Calculated properties

Task: estimate the DFT-LDA result for B2 AgMg in Pm-3m (on the lattice of AgCd) (remark: without LO-TO splitting).
Answer: top zone-centre optical mode 205 cm^-1

Q: What does DFT (PBEsol) give for rhombohedral Mg$_6$WTeO$_{12}$ in R-3?
A: The shear modulus (VRH average) is 68.43 GPa, the isotropic Young's modulus in the Voigt–Reuss–Hill (VRH) scheme is 175.7 GPa, the C11 is 235.2 GPa, the C12 is 91.98 GPa and the C13 is 89.58 GPa.

Q: What does DFT (PBEsol) give for rhombohedral YSc$_2$InN$_4$ in R-3m?
A: The atomic volume is 12.3 Å³/atom.

Task: estimate the SevenNet-l3i5 (machine-learned potential) result for rhombohedral CdZn$_3$SSe$_3$ in R3m (remark: without LO-TO splitting).
Answer: top zone-centre optical mode 262 cm^-1

Q: What does optB88-vdW give for a sheet of Al2SeS (+2% biaxial strain in its plane)?
A: The CBM effective mass is 0.51 m_0.

Q: What does r2SCAN meta-GGA give for Zn5HgS6 in P3m1?
A: The hole conductivity effective mass (directional harmonic mean) is 0.599 m_0.

Q: What does r2SCAN meta-GGA give for orthorhombic MnB$_4$O$_7$ in Pmn2$_1$?
A: The max. atomic spin moment m$_s$ is 4.610 μB.

Task: estimate the PBE+D3(BJ) result for rhombohedral GaAlO$_3$ in R3m (-3% uniaxial strain along [1-100], other dimensions held).
Answer: ⟨d$_{NN}$⟩ 1.838 Å, shortest Ga–neighbor distance in the first coordination shell 1.824 Å and largest Ga–ligand distance in the first coordination shell 1.830 Å

Q: What does DFT (PBE) give for monoclinic YAlTaNbO$_8$ in P2 (-1% uniaxial strain along [010])?
A: The largest Y–ligand distance in the first coordination shell is 2.317 Å and the mean strain normal to the load axis is 0.277 %.

Q: What does PBE+D3(BJ) give for monoclinic Pb$_3$HgSe$_4$ in Pm?
A: The atomic volume is 33.9 Å³/atom.

Task: estimate the DFT (PBE) result for monoclinic Pt$_3$NiSi$_4$ in Pm (+2% biaxial strain in the (001) plane).
Answer: lattice parameter a 5.613 Å, length of lattice vector b 3.642 Å, unit-cell parameter c 5.828 Å, crystal density 10.54 g/cc, ⟨d$_{NN}$⟩ 2.394 Å and shortest Ni–neighbor distance in the first coordination shell 2.370 Å

In experiments on unstrained K2CaC2O6 (R-3m), the volume is 13.80 Å³/atom (diffraction).
Task: estimate the DFT-LDA result for buetschliite (K$_2$CaC$_2$O$_6$) (+1.5% biaxial strain in the (0001) plane).
Answer: atomic volume 12.9 Å³/atom

Task: estimate the PET-OMat-S (machine-learned potential) result for rhombohedral PtNiSi$_4$ in R-3m.
Answer: lowest zone-centre optic mode frequency (negative when imaginary) 55.04 cm^-1

Q: What does DFT (PBE) give for LaAlO3 in I4/mcm (+3% uniaxial strain along [001])?
A: The strain energy per atom is 6.873 meV/atom and the applied uniaxial stress (σ > 0 for tension) is 6.632 GPa.

Task: estimate the r2SCAN meta-GGA result for Tl2TaNbO6 in P4/mmm.
Answer: calculated smallest direct gap 0.265 eV

Q: What does DFT-LDA give for orthorhombic MnS in Cmc2$_1$ (+1.5% uniaxial strain along [100]) (remark: doubtful)?
A: The CBM effective mass is 5.06 m_0.